Calculated properties

Hf2CN (I41/amd) by r²SCAN => electronic density of states near the Fermi level (within about 0.4 eV) 0.201 states/eV per atom, energy relative to the Pmm2 ordering -11.07 meV/atom
Ga2ZnCo9 (P4/mmm) by GGA-PBEsol => electronic density of states near the Fermi level (within about 0.4 eV) 1.444 states/eV per atom, near-E_F spin polarization -73.40 %, largest single-site spin moment (m_max) 1.548 μ_B
Pb4N2Se (Cmcm) by DFT-LDA => electronic density of states near the Fermi level (within about 0.4 eV) 0.170 states/eV per atom
CrVO4-type PVO4, ferromagnetic alignment by optPBE-vdW (remark: doubtful: the cell isn't fully relaxed) => electronic density of states near the Fermi level (within about 0.4 eV) 0.366 states/eV per atom, near-E_F spin polarization 99.99 %, largest single-site spin moment (m_max) 1.875 μ_B; vs lab value: PVO4 (Cmcm): ordered moment = 0.8 μB (for V, 2 K, neutron powder diffraction)
Pb4GeSi7 (P3m1) by DFT-LDA => electronic density of states near the Fermi level (within about 0.4 eV) 0.368 states/eV per atom
PdPt5Te12 (C2/m) by r²SCAN-L => electronic density of states near the Fermi level (within about 0.4 eV) 0.361 states/eV per atom
CdCu2O3 (Pmmn), on the lattice of SrCu2O3 by MS0 => electronic density of states near the Fermi level (within about 0.4 eV) 0.338 states/eV per atom
Ti2Pt3S6Se4 (P3m1) by r²SCAN+D3(BJ) => electronic density of states near the Fermi level (within about 0.4 eV) 0.226 states/eV per atom
TaNb2Ni2Al7 (Cm) by MS2 => electronic density of states near the Fermi level (within about 0.4 eV) 0.591 states/eV per atom
Al2Ga2B3As7 (R3m), cell parameters taken from Ga2Al2B3P7 by GGA-PBEsol => electronic density of states near the Fermi level (within about 0.4 eV) 0.065 states/eV per atom
Sn3InAu10Co2 (Cm), magnetic ordering: ferromagnetic by DFT-LDA => electronic density of states near the Fermi level (within about 0.4 eV) 0.643 states/eV per atom, near-E_F spin polarization -36.44 %, largest single-site spin moment (m_max) 1.027 μ_B
titanium aluminum carbide 312 MAX phase, +3% shear deformation between [1-100] and [0001] by HSE => electronic density of states near the Fermi level (within about 0.4 eV) 0.225 states/eV per atom, strain energy 4.868 meV/atom, shear stress 4.108 GPa